DFT results

Within PBEsol, Mn2CoGe (F-43m) (+1.5% shear strain between [110] and [001]) (remark: doubtful) is found to have a lowest optical-branch frequency at the BZ center (negative for an imaginary mode) of 214.3 1/cm.
Hf2W3Pt (R-3m) was studied in r²SCAN, where its lowest optical-branch frequency at the BZ center (negative for an imaginary mode) equals 84.95 1/cm.
trigonal Se (P3121) (+1.5% uniaxial strain along [1-100]) was studied in r2SCAN+D3(BJ) (remark: doubtful: it relaxed to a cell whose proportions differ from the given one's by over 8%), where its lowest optical-branch frequency at the BZ center (negative for an imaginary mode) equals 105.2 1/cm.
Within PET-MAD-S 1.6 (machine-learned potential), Mg2In (I4/mmm) is found to have a lowest optical-branch frequency at the BZ center (negative for an imaginary mode) of 109.5 1/cm.
Within SevenNet-0 (machine-learned potential), wolframite-type ScTaO4 (+0.75% biaxial strain in the (010) plane) is found to have a lowest optical-branch frequency at the BZ center (negative for an imaginary mode) of 96.95 1/cm.
MoW3 (Immm) (-2% biaxial strain in the (010) plane) was studied in PBEsol, where its lowest optical-branch frequency at the BZ center (negative for an imaginary mode) equals 145.2 1/cm.
ordered AuBr0.5I0.5 (P-421m) (at 1 GPa) was studied in rVV10, where its lowest optical-branch frequency at the BZ center (negative for an imaginary mode) equals 23.06 1/cm.
Within optB88-vdW, HfTeH2 (R-3m) is found to have a lowest optical-branch frequency at the BZ center (negative for an imaginary mode) of 36.69 1/cm.
SrRh2SiAs (I4mm) was studied in HSE06, where its lowest optical-branch frequency at the BZ center (negative for an imaginary mode) equals 131.6 1/cm.
MgCdSi2As4 (I-4) was studied in r²SCAN, where its lowest optical-branch frequency at the BZ center (negative for an imaginary mode) equals 65.21 1/cm, its mean high-frequency relative permittivity equals 9.935 and its directionally averaged long-wavelength refractive index equals 3.152.
Within rev-vdW-DF2, AlSe (R-3m) (on the lattice of AlTe) is found to have a lowest optical-branch frequency at the BZ center (negative for an imaginary mode) of 61.42 1/cm.
CdZn2STe2 (I-4m2) (-3% uniaxial strain along [001]) was studied in vdW-DF-C09, where its lowest optical-branch frequency at the BZ center (negative for an imaginary mode) equals 30.22 1/cm.
Within SevenNet-l3i5 (machine-learned potential), TaTiGe (I4/mmm) is found to have a lowest optical-branch frequency at the BZ center (negative for an imaginary mode) of 87.67 1/cm.
Within r2SCAN+rVV10, SiSH2 (Cm) is found to have a lowest optical-branch frequency at the BZ center (negative for an imaginary mode) of -44.89 1/cm.
Within Stillinger-Weber (force field), Cd3HgS2Se2 (R3m) (+1% biaxial strain in the (10-10) plane) is found to have a lowest optical-branch frequency at the BZ center (negative for an imaginary mode) of 45.97 1/cm.
Within HSE06, L21 MnPd2In (+1.5% biaxial strain in the (001) plane) is found to have a lowest optical-branch frequency at the BZ center (negative for an imaginary mode) of 101.3 1/cm.
LiMnCl6 (C2/m) was studied in r2SCAN+rVV10, where its lowest optical-branch frequency at the BZ center (negative for an imaginary mode) equals 15.26 1/cm.
BaF2 (P-62m) was studied in PBEsol, where its lowest optical-branch frequency at the BZ center (negative for an imaginary mode) equals 42.69 1/cm.
BaAgAsO4 (Cmcm) was studied in PET-OMat-S (machine-learned potential), where its lowest optical-branch frequency at the BZ center (negative for an imaginary mode) equals 19.54 1/cm.
Within PET-OMat-S (machine-learned potential), In3Ga2Tl2P7 (R3m) is found to have a lowest optical-branch frequency at the BZ center (negative for an imaginary mode) of 25.68 1/cm.
Hf3Se4Te2 (C2/m) (-3% biaxial strain in the (100) plane) was studied in r2SCAN+D3(BJ), where its lowest optical-branch frequency at the BZ center (negative for an imaginary mode) equals 52.32 1/cm.
CdRuPdIn (F-43m) (on the lattice of MgRuPdIn) was studied in PBEsol, where its lowest optical-branch frequency at the BZ center (negative for an imaginary mode) equals 160.3 1/cm.
ZnGa2O4 spinel (-1% uniaxial strain along [111]) was studied in r2SCAN+D3(BJ)-ATM, where its lowest optical-branch frequency at the BZ center (negative for an imaginary mode) equals 132.5 1/cm, its mean high-frequency relative permittivity equals 3.827, its directionally averaged long-wavelength refractive index equals 1.956 and its linear birefringence (e-ray index minus o-ray index) equals -0.009. Measurements on unstrained ZnGa2O4 (Fd-3m) find an electronic permittivity of 3.78 (single crystal, infrared ellipsometry) and a refractive index of 1.91 (spectroscopic ellipsometry).
Within WC, CuGePTe (R3m) is found to have a lowest optical-branch frequency at the BZ center (negative for an imaginary mode) of 51.49 1/cm.
Within r²SCAN, Zn4InGaO7 (P63/mmc) (+1.2% biaxial strain in the (0001) plane) is found to have a lowest optical-branch frequency at the BZ center (negative for an imaginary mode) of 26.20 1/cm, a mean high-frequency relative permittivity of 4.179 and a directionally averaged long-wavelength refractive index of 2.044.
SrTlO6I (P312) was studied in PBEsol, where its lowest optical-branch frequency at the BZ center (negative for an imaginary mode) equals 57.75 1/cm, its mean high-frequency relative permittivity equals 3.877 and its directionally averaged long-wavelength refractive index equals 1.969.
Within PET-OMat-S (machine-learned potential), NbRh3 (Pm-3m) is found to have a lowest optical-branch frequency at the BZ center (negative for an imaginary mode) of 145.4 1/cm.
Within PBEsol, ScGeIO6 (P312) (remark: doubtful: two programs disagree under PBEsol) is found to have a lowest optical-branch frequency at the BZ center (negative for an imaginary mode) of -52.09 1/cm.
Within SevenNet-0 (machine-learned potential), Au2Se (P-3m1) is found to have a lowest optical-branch frequency at the BZ center (negative for an imaginary mode) of -59.01 1/cm.
Ga2AlPTe3 (Cm) was studied in PET-OMAD-S (machine-learned potential), where its lowest optical-branch frequency at the BZ center (negative for an imaginary mode) equals 35.39 1/cm.
YRh3Al2 (P6/mmm) was studied in BEEF-vdW, where its lowest optical-branch frequency at the BZ center (negative for an imaginary mode) equals 21.17 1/cm.
Within HSE06, AgAlSnS4 (I-4) is found to have a lowest optical-branch frequency at the BZ center (negative for an imaginary mode) of 58.59 1/cm.